DFT results

| Formula | Space group | System | measured | Functional | Remark | Result |
|---|---|---|---|---|---|---|
| TaAs | I41md | - | - | PBEsol | - | volume 17 Å³/atom |
| matlockite PbFCl | - | biaxial ε∥ = -3%, (001) plane | unstrained PbFCl (matlockite, P4/nmm): refractive index 2.1 (at 589 nm) | PBE | - | lowest optical phonon at the zone centre (negative if imaginary) 42.46 cm⁻¹; mean electronic relative permittivity 4.512; long-wavelength refractive index (mean over directions) 2.124; birefringence (extraordinary less ordinary index) -0.193 |
| AgAuCl2 | R-3m | - | - | PBEsol | - | volume 20 Å³/atom |
| Co4GeSi | P-6m2 | - | - | LDA | - | density of states within about 0.2 eV of the Fermi level 1.017 states/eV per atom |
| BaSn | Cmcm | - | - | PBE | doubtful | mean Fermi velocity 3.052 10⁵ m/s |
| Sn4Si4Te9S3 | P1 | - | - | rVV10 | - | formation energy -0.2 eV/atom |
| W2Se3S | Cm | biaxial ε∥ = -1.5%, (100) plane | - | GW (G₀W₀@PBE) | - | calculated band gap 1.3 eV |
| GePN3 | Amm2 | - | - | PBE | - | volume 12 Å³/atom |
| L10 NiFe | - | biaxial ε∥ = -1.5%, (001) plane | unstrained NiFe (alloy, Fm-3m): ordered moment 2.6 μB (for Fe, neutron diffuse scattering) | r2SCAN | - | density of states within about 0.2 eV of the Fermi level 0.562 states/eV per atom; mean Fermi velocity 5.441 10⁵ m/s; spin polarisation near the Fermi level -52.92 %; largest spin moment on one atom 2.864 μB; energy relative to the unstrained cell 4.682 meV/atom; mean in-plane stress, positive in tension -4.826 GPa |
| CaBe2Ge2-type ThNi2P2 | - | biaxial ε∥ = +1.5%, (100) plane | - | PBEsol | - | density of states within about 0.2 eV of the Fermi level 0.450 states/eV per atom; energy relative to the unstrained cell 5.164 meV/atom; mean in-plane stress, positive in tension 3.684 GPa |
| NiBi2PbO6 | R3 | - | - | PBE+U | - | electron effective mass 1.46 m_e |
| CdZnIn4O8 | F-43m | +0.75% [001] uniaxial strain | - | MACE-MPA-0 (machine-learned potential) | - | volume 14 Å³/atom |
| Mn6AlGaC2 | Fm-3m | under uniaxial strain of +1.6% in the [111] direction, other dimensions fixed | - | PBE | - | mean distance to the nearest neighbour 2.072 Å; shortest distance from Al to its first shell of neighbours 2.695 Å; longest distance from Al to its first shell of neighbours 2.724 Å |
| FeCr2S4 | Fd-3m | - | saturation moment per atom 0.2686 μB (normal spinel, single crystal, 4.2 K, SQUID magnetometry) | LDA | - | magnetic moment 0.3 μB/atom |
| RuCo | P3m1 | biaxial ε∥ = +1%, (0001) plane | - | MACE-MPA-0 (machine-learned potential) | - | volume 13 Å³/atom |
| Mo2Co | I4/mcm | - | - | SevenNet-0 (machine-learned potential) | - | lowest optical phonon at the zone centre (negative if imaginary) 89.19 cm⁻¹ |